Calculations on C4H16ClI5N8S4 (P2_1/c, no. 14) with r2SCAN+rVV10 yield a mean atomic volume of 16 Å³ per atom. Experiment gives C4H16ClI5N8S4 (P21/c) a volume of 16.13 Å³/atom (130 K, diffraction).

Calculations on Gd4NCl5 (C2/m, no. 12) with r²SCAN yield a b-axis hole effective mass of 0.15 mₑ, a mh* (2° from c) of 1.7 mₑ and a mh at 2° to the (100) plane normal of 20 mₑ.

Calculations on C6H20N2S6 (P2/c, no. 13) with r2SCAN+rVV10 yield a splitting of the top two valence bands of 0.00 eV.

Calculations on Sc2NiSi (Amm2, no. 38) with r²SCAN yield an optical absorption per unit volume of a small spherical particle in water between 400 and 700 nm of 20 μm²/μm³ and an optical absorption per unit volume of a small spherical particle in water between 700 and 1350 nm of 5.2 μm²/μm³.